{"compound": "ordered Sn₀.₅Ge₀.₅O₂", "space_group": "Cmmm, No. 65", "system": "(100) surface plane, slab thickness = 12.9 Å", "method": "PBEsol", "E_vac − E_VBM [eV]": 8.00}
{"compound": "ZrSSe", "space_group": "Cm, No. 8", "system": "free-standing 2D crystal, N = 2 layers", "method": "LDA", "remark": "doubtful", "electron affinity [eV]": 5.66}
{"compound": "alpha-cristobalite SiO₂", "space_group": "P4₃2₁2, No. 96", "system": "(001) surface plane, slab thickness = 5.3 Å", "experimental value": "SiO2 (amorphous): mean surface energy 0.26 J/m² (siloxane (Si-O-Si) surface)", "method": "PBE", "remark": "doubtful: it includes the strain energy of another functional's geometry", "surface energy γ [J m⁻²]": 1.92}
{"compound": "ordered Ta₀.₅Nb₁.₅O₅", "space_group": "Pm, No. 6", "method": "MACE-MPA-0 (machine-learned potential)", "average volume per atom [Å³ per atom]": 14.6}
{"compound": "TiVO₄", "space_group": "Pc, No. 7", "system": "(010) surface plane, slab thickness = 9.1 Å", "method": "PBEsol", "average distance from each atom to its closest neighbor [Å]": 1.819, "slab thickness d between the centres of the outermost atoms [Å]": 8.723, "shortest interatomic contact [Å]": 1.736}
{"compound": "IrGe", "space_group": "Pnma, No. 62", "system": "(010) surface plane, slab thickness = 7.1 Å", "experimental value": "bulk IrGe (Pnma): band gap 0 eV (a metal, no gap)", "method": "r2SCAN+SOC", "computed band gap [eV]": 0.00}
{"compound": "TiGeSi", "space_group": "P21/c", "system": "(010) surface, 9.8 Å film", "method": "PBEsol", "surface energy γ [J m⁻²]": 2.07}
{"compound": "TiTaNbC₃", "space_group": "I4mm, No. 107", "system": "(110) surface plane, slab thickness = 8.9 Å", "method": "PBE", "surface energy γ [J m⁻²]": 1.47}
{"compound": "Na₂Ga₂Si₃GeO₁₂", "space_group": "P1, No. 1", "method": "MACE-MPA-0 (machine-learned potential)", "bulk modulus [GPa]": 107}
{"compound": "HfZrC", "space_group": "Pmn2₁, No. 31", "system": "(100) surface plane, slab thickness = 10.0 Å", "method": "LDA", "electronic DOS in a window of about ±0.2 eV centered on the Fermi energy [states/eV per atom]": 0.708}
{"compound": "CdZnIn₄O₈", "space_group": "F4̄3m, No. 216", "system": "N_{O} center (next to 3 In and 1 Zn), 6.25% N doping", "method": "r2SCAN", "cell spin magnetic moment [μB]": 1, "maximum spin magnetic moment on a single atom [μB]": 0.497}
{"compound": "Li₂Pd₄BiAsO₈", "space_group": "P4mm, No. 99", "method": "PBEsol", "remark": "doubtful: it includes the strain energy of another functional's geometry", "mixing energy relative to LiPd₂BiO₄ and LiPd₂AsO₄ in the P4/nmm structure [meV/atom]": -1.659}